Computed values

At the MACE-MPA-0 (machine-learned potential) level, SnGeS2 [P4/mmm] shows an elastic constant C44 of 14.22 GPa, a Poisson's ratio (Hill average) of 0.327, a longitudinal speed of sound in a polycrystal of 4.662 km/s, a transverse speed of sound in a polycrystal of 2.364 km/s and an elastic Debye temperature of 278.5 K. At the r2SCAN level, Zr2TiGeO8 [Cm] (at 15 GPa) shows a volume of 12.1 Å³/atom. At the PBE level, wolframite InTaO4 [P2/c] shows a density of 7.979 g/cm³, a mean distance to the nearest neighbour of 1.979 Å, a lattice constant a of 4.884 Å, a lattice constant b of 5.876 Å, a lattice constant c of 5.218 Å and a β of the conventional cell of 91.36 °. Experiment gives InTaO4 (P2/c) a = 4.826, b = 5.775, c = 5.155 Å (wolframite, powder XRD, on the paper's own axes). At the LDA level, C54 TiSi2 [Fddd] (at 9 GPa) shows a density of states within about 0.2 eV of the Fermi level of 0.338 states/eV per atom. According to PBEsol, La2TiRuO6 [P4/mmm] (under an applied pressure of 4 GPa) has a volume of 11.8 Å³/atom. At the PBE level, TiTa2NbO8 [C2/m] shows a density of states within about 0.4 eV of the Fermi level of 0.552 states/eV per atom. According to LDA, Co4Pt3Pd [Pmmm] (under an applied pressure of 16 GPa) has a density of states within about 0.2 eV of the Fermi level of 1.155 states/eV per atom, a spin polarisation near the Fermi level of -45.73 % and a largest spin moment on one atom of 1.670 μB. According to PBEsol, Mg2Cd3Zn3O8 [P3m1] (+1.2% (11-20) biaxial strain) (remark: doubtful: the gap is so narrow that the bands may be inverted) has an electron effective mass of 0.12 m_e. At the r2SCAN level, WSnTe4 [P-6m2] shows a density of states within about 0.2 eV of the Fermi level of 0.349 states/eV per atom. According to PBE, Mn3Cu3CdAl5 [P4mm] (remark: doubtful: it includes the strain energy of another functional's geometry) has a formation energy of -0.17 eV/atom. At the HSE06 level, hexagonal CrSi2 (uniaxially strained by -1.2% along [0001]) shows a calculated smallest direct gap of 1.603 eV. In experiments on unstrained CrSi2 (P6222), the smallest direct gap is 0.67 eV (optical absorption). At the PBE level, ZrNbNi2Si4 [Pmmm] shows a density of states within about 0.2 eV of the Fermi level of 0.892 states/eV per atom. According to r2SCAN, ordered Ga0.5Al0.5P [P-4m2] (under an applied pressure of 1.5 GPa) has a volume of 20.1 Å³/atom. At the PBEsol level, BaNbIr6Si4 [P6/mmm] shows a density of states within about 0.4 eV of the Fermi level of 0.611 states/eV per atom. At the PBE level, Ga3PAs2 [P3m1] (-0.75% (0001) biaxial strain) shows an energy relative to the unstrained cell of 1.265 meV/atom and a mean in-plane stress, positive in tension of -1.212 GPa. At the PBEsol level, Mo6C5 [C2/m] shows a volume of 11.1 Å³/atom. At the CHGNet 0.3.0 (machine-learned potential) level, RhPt2 [P-3m1] (+0.75% (0001) biaxial strain) (remark: without LO-TO splitting) shows a highest zone-center phonon of 155 cm-1. At the LDA level, Ga4TeSeS2 [P3m1] (-1.6% (0001) biaxial strain) shows a volume of 23.2 Å³/atom. According to SevenNet-l3i5+D3(BJ) (machine-learned potential), Sr2TiN2Br2 [I4/mmm] (under an applied pressure of 5 GPa) has a volume of 18.1 Å³/atom. At the PBE level, CoAgInSb [Pmn21] shows a density of 8.222 g/cm³, a mean distance to the nearest neighbour of 2.632 Å, a lattice constant a of 3.148 Å, a lattice constant b of 7.322 Å, a lattice constant c of 7.069 Å and a mean distance from the In site to its 6 nearest neighbours of 2.848 Å. According to PBEsol, TiPd austenite has a formation energy of -0.47 eV/atom. At the r2SCAN level, α-ThSi2-type LaSi2 [I41/amd] shows a volume of 21.8 Å³/atom. According to PBEsol, tiemannite (HgSe) has a volume of 29.0 Å³/atom. In the lab, it shows a volume of 28.07 Å³/atom (diffraction). At the SevenNet-0 (machine-learned potential) level, TiVO4 [C2/c] shows a shear modulus (Hill average) of 52.37 GPa, a Young's modulus (Hill average) of 143.2 GPa, a highest zone-centre vibration of the computed cell of 706.4 cm⁻¹, an energy relative to the Pmn21 order of 2.810 meV/atom, a Poisson's ratio (Hill average) of 0.367 and a longitudinal speed of sound in a polycrystal of 7.651 km/s. At the PBEsol level, BaSi [Cmcm] (-3% (001) biaxial strain) shows a volume of 29.1 Å³/atom. As measured, unstrained BaSi (Cmcm) has a volume of 30.97 Å³/atom (diffraction). According to rSCAN, an ultrathin sheet of MoTe2 has a density of states within about 0.2 eV of the Fermi level of 0.198 states/eV per atom. According to r2SCAN+D3(BJ), Na2La2Sn3O10 [I4/mmm] has an electron effective mass of 0.32 m_e. At the MACE-MPA-0 (machine-learned potential) level, CoPt3Si8 [Pmmm] shows a lowest optical phonon at the zone centre (negative if imaginary) of 50.50 cm⁻¹. According to HSEsol, an ultrathin sheet of MoSSe has a calculated smallest direct gap of 2.111 eV. At the PBEsol level, Ta2NbMoCo8 [P3m1] (+1.6% uniaxial strain along [0001], other dimensions held) shows a density of states within about 0.4 eV of the Fermi level of 1.533 states/eV per atom, a spin polarisation near the Fermi level of -11.76 % and a largest spin moment on one atom of 1.069 μB. At the rev-vdW-DF2 level, a sheet of ZrSnS4 (+0.8% uniaxial strain in its plane, at right angles to a shortest lattice vector) shows an electron affinity of 6.58 eV. According to Stillinger-Weber (force field), ZnTe [P63mc] (uniaxially strained by -0.5% along [0001]) has an energy relative to the unstrained cell of 0.130 meV/atom and a uniaxial stress, positive in tension of -0.290 GPa.